Simulation summary

Q: What does GW (G0W0 from HSE06) give for rhombohedral aluminum carbide?
A: The calculated direct gap Eg,dir is 3.038 eV.

Measurements on unstrained HfO2 (monoclinic, P21/c) find a smallest direct gap of 5.61 eV (powder, 300 K, diffuse reflectance).
Task: estimate the HSE result for o-hafnia (space group #29) (-1% uniaxial strain along [010]).
Answer: calculated direct gap Eg,dir 6.263 eV